Simulation summary

Formula  Symmetry  System  Theory  Remark  Result  observed
LaSc3As4Se4  Pm  +0.75% biaxial strain in the (010) plane  GW (G0W0 from r2SCAN)  -  calculated band gap 0.4 eV  -
Bi2AlS4I  C2/m  -1% biaxial strain in the (001) plane  r2SCAN  -  median energy of the optical transitions 4.319 eV; energy relative to the unstrained cell 1.451 meV/atom; mean in-plane stress, positive in tension -0.836 GPa  -
Ti2Sn3S2Se8  P3m1  -  r2SCAN+D3(BJ)  -  density 5.287 g/cm³; mean distance to the nearest neighbour 2.613 Å; lattice constant a 3.698 Å; lattice constant c 30.44 Å; mean distance from the Ti site to its 6 nearest neighbours 2.560 Å  -
Pb5Hg2Se2Te5  R3m  -  PBEsol  -  volume 30 Å³/atom  -
Ru5CuAl6  Cmmm  -  PET-OMat-S (machine-learned potential)  -  lowest optical phonon at the zone centre (negative if imaginary) 106.2 cm⁻¹  -
Zr2TaTe6  C2/m  sheared by +4.5% between the [100] and [010] axes  r2SCAN+D3(BJ)  -  density of states within about 0.2 eV of the Fermi level 0.432 states/eV per atom; energy relative to the unstrained cell 4.436 meV/atom; shear stress 1.060 GPa  -
LaFBr2  R3m  -  HSE06+D3  -  calculated band gap 5.1 eV  -
Y2TaNbO8  P-1  -  PBEsol  -  mean electron mass 2.93 m_e  -
Na2InH5  P4/mmm  -  HSE06  -  mean electron mass 0.38 m_e  -
MoPt3  Pm-3m  -  PBEsol  -  elastic constant C12 223.2 GPa; elastic constant C44 136.6 GPa; largest spin moment on one atom 1.219 μB; Poisson's ratio (Hill average) 0.323; longitudinal speed of sound in a polycrystal 4.769 km/s; transverse speed of sound in a polycrystal 2.437 km/s  -
D022 NbAl3  I4/mmm  +2% biaxial strain in the (110) plane, other dimensions held  v2-sregTM  -  calculated band gap 0.0 eV  unstrained NbAl3 (tI8 (Al3Ti type), I4/mmm): band gap = 0 eV (a metal, no gap)
K2NaFeBr6  Fm-3m  -  mBEEF  not the ground state  volume 31 Å³/atom  -
AlMo5  Cmmm  biaxially strained by +1.5% in the (010) plane  r2SCAN  -  density of states within about 0.2 eV of the Fermi level 0.793 states/eV per atom; energy relative to the unstrained cell 7.523 meV/atom; mean in-plane stress, positive in tension 5.233 GPa  -
Mg3Pd4Al2  P-3m1  in the Mg3Pd4Hg2 lattice  HSE12s+SOC  -  calculated band gap 0.0 eV  -
Ru5Ir  P4/mmm  -  PBEsol  -  energy of formation 0.1 eV/atom  -
CsHBr2  I4/mcm  sheared by +2.25% between the [110] and [001] axes  HSE06  -  mean electron mass 0.37 m_e  -
Au2InBi2  P63/mmc  -  PET-OMat-S (machine-learned potential)  -  volume 27 Å³/atom  -
Ti4Ru2Fe4Ir2Zn3Ga  Fmm2  pressure: 6 GPa  r2SCAN  -  lattice constant a 8.396 Å; lattice constant b 8.387 Å; lattice constant c 11.92 Å; density 10.03 g/cm³; mean distance to the nearest neighbour 2.540 Å; shortest distance from Fe to its first shell of neighbours 2.501 Å  -
NbW5Mo2  P42/mmc  -  PET-OMat-S (machine-learned potential)  -  volume 16 Å³/atom  -
HfO2  Pca21  -  OFR2  -  volume 11 Å³/atom  HfO2 (P21/c): volume = 11.53 Å³/atom (diffraction)
KNiO6I  P312  uniaxial [0001] strain of -1.2%  RS-DDH  -  onset of strong absorption (10 per μm) 3.704 eV; reflectance at 589 nm 13.16 %; refractive index at 589 nm 2.139; extinction coefficient at 589 nm 0.000; refractive index at 193 nm 1.770; extinction coefficient at 193 nm 0.879  -
AuVS2  R-3m  pressure: 5 GPa  r2SCAN  -  lattice constant a 3.161 Å; lattice constant c 22.54 Å; density 7.969 g/cm³; mean distance to the nearest neighbour 2.321 Å; shortest distance from V to its first shell of neighbours 2.321 Å; longest distance from V to its first shell of neighbours 2.321 Å  -
TiGaBr6  R-3  -  SevenNet-0 (machine-learned potential)  -  energy of formation -1.0 eV/atom  -
rhombohedral Al4C3  R-3m  sheared by +3.6% between the [1-100] and [11-20] axes  PET-OMAD-S (machine-learned potential)  -  energy relative to the unstrained cell 4.176 meV/atom; shear stress 3.276 GPa  -